Calculated properties

Formula  Symmetry  Case  observed  Functional  Remark  Result
Mg-Ho-Rh-Co compound Mg6Ho14Rh3Co  No. 8  -  -  DFT (PBE)  -  lattice constant a 16.55 Å; lattice constant b 9.601 Å; lattice constant c 9.555 Å; β of the conventional cell 125.2 °
AlBN2  P3m1  at 4.5 GPa  -  revPBE+D3  doubtful  density of states within about 0.4 eV of the Fermi level 0.257 states/eV per atom
Ba<sub>2</sub>IrO<sub>4</sub>  I4/mmm, no. 139  -  -  MACE-MPA-0 (machine-learned potential)  -  volume 16.0 Å³/atom
Ge3C  R3m  at 4 GPa  -  DFT (PBE)  -  volume 17.0 Å³/atom
TiTe  F-43m  -  TiTe (P63/mmc): volume = 20.34 Å³/atom (diffraction)  DFT (PBEsol)  -  volume 31.0 Å³/atom
wurtzite ZnS  P63mc  -  hole mass = 0.49 m_e (in the basal plane, top)  PBEsol+D3(BJ)  -  hole mass (harmonic mean over directions) 0.449 m_e
rutile hafnium(IV) oxide  -  -  HfO2 (phase not stated): formation enthalpy = -1113.7 kJ/mol  DFT (PBE)  -  formation energy -3.60 eV/atom
Al<sub>2</sub>AsGa<sub>2</sub>Sb<sub>3</sub>  R3m, no. 160  -  -  DFT (PBE)  -  elastic constant C44 26.38 GPa
ScBiMn2O6  R3  -  -  MACE-MPA-0 (machine-learned potential)  -  volume 12.3 Å³/atom
Ba<sub>2</sub>LaO<sub>6</sub>Ta  Amm2, no. 38  -  -  MACE-MPA-0 (machine-learned potential)  -  volume 18.4 Å³/atom
AlInN<sub>2</sub>  Pmn2<sub>1</sub>, no. 31  at 6 GPa  -  DFT (PBE)  without LO-TO splitting  highest zone-center phonon 740 cm-1
O<sub>3</sub>SnZr  Pm-3m, no. 221  at 5 GPa  -  PET-MAD-S 1.6 (machine-learned potential)  without LO-TO splitting  highest zone-center phonon 600 cm-1
Co<sub>7</sub>Ge<sub>7</sub>PtSi  Cm, no. 8  -2% biaxial strain in the (010) plane  -  DFT (PBEsol)  -  energy relative to the unstrained cell 5.860 meV/atom; mean in-plane stress, positive in tension -3.334 GPa
Ba<sub>3</sub>O<sub>7</sub>Zr<sub>2</sub>  I4/mmm, no. 139  -  -  WC  -  calculated smallest direct gap 3.246 eV
C<sub>3</sub>Si<sub>2</sub>Ti  P3m1, no. 156  -  -  DFT (PBEsol)  -  shear modulus (Hill average) 85.23 GPa; Young's modulus (Hill average) 223.7 GPa; elastic constant C11 384.9 GPa; elastic constant C12 114.4 GPa; elastic constant C13 97.62 GPa
InSbTe<sub>3</sub>  R3m, no. 160  -  -  rVV10  doubtful: it includes the strain energy of another functional's geometry  formation energy -0.15 eV/atom
NbAs  Fm-3m  -  -  DFT (PBEsol)  -  formation energy -0.29 eV/atom
dicobalt silicide  P6<sub>3</sub>/mmc, no. 194  -  -  DFT (PBEsol)  -  density of states within about 0.2 eV of the Fermi level 0.882 states/eV per atom
CZSiS  Pmn2<sub>1</sub>, no. 31  -2.4% biaxial strain in the (001) plane  unstrained Cu2ZnSiS4 (Pmn21): volume = 18.26 Å³/atom (296 K, diffraction)  DFT (PBEsol)  -  volume 17.1 Å³/atom
SbGaN2  R3m  -  -  MACE-MPA-0 (machine-learned potential)  -  lowest optical phonon at the zone centre (negative if imaginary) 60.29 cm⁻¹
LiAuS2  C2/c  -  -  DFT (PBE)  -  volume 20.3 Å³/atom
MgO<sub>3</sub>Zn<sub>2</sub>  P6<sub>3</sub>mc, no. 186  +2.4% uniaxial strain along [1-100], other dimensions held  MgO3Zn2 (alloy, P63mc): band gap = 3.99 eV (film, optical transmission)  DFT (PBEsol)  -  calculated band gap 1.22 eV
C<sub>2</sub>HfN<sub>2</sub>Ta<sub>3</sub>  P3m1, no. 156  -  -  MACE-MPA-0 (machine-learned potential)  -  formation energy -0.76 eV/atom
ScAlN2  P4/mmm  +0.8% biaxial strain in the (100) plane  -  hybrid DFT (HSE06)  -  calculated band gap 1.80 eV